Simulation summary

[HSEsol] Al₂NP [P3m1], +0.8% biaxial strain in the (11-20) plane: calculated min. direct gap = 0.171 eV, energy difference ΔE with respect to the unstrained lattice = 1.936 meV atom⁻¹, average in-plane stress (tensile positive) = 2.578 GPa
[DD-r²SCANH] AlGeTe₃ [P-31m]: calculated min. direct gap = 1.914 eV
[TASK] chalcopyrite GaCuSe₂, +1.6% uniaxial strain along [100]: calculated min. direct gap = 0.993 eV; vs measured: unstrained GaCuSe2 (chalcopyrite, I-42d): band gap 1.68 eV
[HSE06 hybrid DFT] Ag₃Na₃Sb₂ [R-3m]: calculated min. direct gap = 1.078 eV
[DD-r²SCANH] chalcopyrite GaAgTe₂, -1.5% biaxial strain in the (110) plane: calculated min. direct gap = 1.340 eV; vs measured: unstrained GaAgTe2 (chalcopyrite, I-42d): band gap 1.32 eV (direct)
[r²SCAN-L] MgZn2S3 [P3m1]: calculated min. direct gap = 2.634 eV
[HSE06 hybrid DFT] Al₂GaN₂P [Cm], -1.2% biaxial strain in the (100) plane: calculated min. direct gap = 0.740 eV
[HSE06 hybrid DFT] HgCuAgSiSe₄ [I-4]: calculated min. direct gap = 0.938 eV, directional harmonic mean hole mass ⟨1/mh*⟩⁻¹ = 0.287 m_e
[TASK] MgZnO2 [P-6m2], at 4 GPa: calculated min. direct gap = 3.689 eV; vs measured: MgZnO2 (alloy, P63mc): band gap 4.5 eV (film)
[r2SCAN meta-GGA] Cs2SiCl5Br [I4mm]: calculated min. direct gap = 3.325 eV
[HSE06 hybrid DFT] ordered Hg₀.₂₅Zn₀.₇₅S₀.₇₅Te₀.₂₅ [P3m1]: calculated min. direct gap = 0.722 eV, directional harmonic mean hole mass ⟨1/mh*⟩⁻¹ = 0.300 m_e
[HSE06+D3] InSiTe3 [P-31m], -2.4% uniaxial strain along [1-100], other dimensions held: calculated min. direct gap = 1.264 eV, energy difference ΔE with respect to the unstrained lattice = 4.689 meV atom⁻¹, σ_uniaxial (tensile > 0) = -2.061 GPa
[B3LYP] BiMg₄AsN₆ [Cm], on the lattice of Mg4BiSbN6: calculated min. direct gap = 2.604 eV
[HSE06 hybrid DFT] AlIrOsHf [F-43m]: calculated min. direct gap = 1.112 eV
[TASK] RbAuSe2O8 [P-1]: calculated min. direct gap = 2.635 eV
[DFT-LDA] NbTlNa₂O₄ [I-42m]: calculated min. direct gap = 3.499 eV
[MS2] ordered Ga₀.₇₅Al₀.₂₅P₀.₇₅As₀.₂₅ [Cm]: calculated min. direct gap = 1.984 eV
[QSGW] B1 YN, -3% uniaxial strain along [001]: calculated min. direct gap = 1.692 eV; vs measured: unstrained YN (Fm-3m): smallest direct gap 1.45 eV (powder, optical absorption edge)
[HSE06 hybrid DFT] Sr2AsBr [R-3m], +3.6% biaxial strain in the (0001) plane: calculated min. direct gap = 2.067 eV
[HSE06 hybrid DFT] AlRbPH [P6₃mc], +1.5% biaxial strain in the (0001) plane: calculated min. direct gap = 3.400 eV, energy difference ΔE with respect to the unstrained lattice = 3.355 meV atom⁻¹, average in-plane stress (tensile positive) = 1.616 GPa
[HSE06 hybrid DFT] AlSbO₄ [P2₁/c]: calculated min. direct gap = 3.807 eV
[QSGW] InKO₂ [R-3m]: calculated min. direct gap = 5.231 eV
[MN15] CaLa2Se4 [Fd-3m], on the lattice of SrLa2Se4: calculated min. direct gap = 4.305 eV
[HSE06 hybrid DFT] Li₂RbP [R-3m]: calculated min. direct gap = 1.267 eV, directional harmonic mean hole mass ⟨1/mh*⟩⁻¹ = 0.462 m_e
[HSE06+D3] Zn₂OCl₂ [P-3m1]: calculated min. direct gap = 3.371 eV
[r²SCAN+D4] Cs2La2ZnCdS6 [Amm2]: calculated min. direct gap = 3.127 eV
[r²SCAN+SOC] Cu2TlBSe4 [I-4]: calculated min. direct gap = 0.201 eV
[CAM-B3LYP] Al₂SrP₂ [R-3m]: calculated min. direct gap = 4.520 eV
[GW (G0W0 from HSE06)] La₂SrS₂F₄ [I4/mmm]: calculated min. direct gap = 3.720 eV
[r²SCAN0] NaSbW₂O₈ [I-4]: calculated min. direct gap = 4.741 eV
[GW (G0W0 from PBEsol)] CaSnO3 [Cmcm], +2% uniaxial strain along [100], other dimensions held: calculated min. direct gap = 3.945 eV
[HSE12] K₃TeH [Pm-3m]: calculated min. direct gap = 4.293 eV